CsCl-type YZn was studied in PBEsol, where its c44 equals 47.39 GPa, its νH equals 0.276, its longitudinal acoustic velocity (polycrystalline average) equals 4.399 km s⁻¹, its speed of sound (shear waves, polycrystal) equals 2.447 km s⁻¹ and its elastic-constant Debye temperature TD equals 290.6 K. In experiments on YZn (Pm-3m), the C44 is 47.3 GPa (single crystal, single-crystal measurement) and the Debye temperature is 307 K (from the elastic constants, on a single crystal).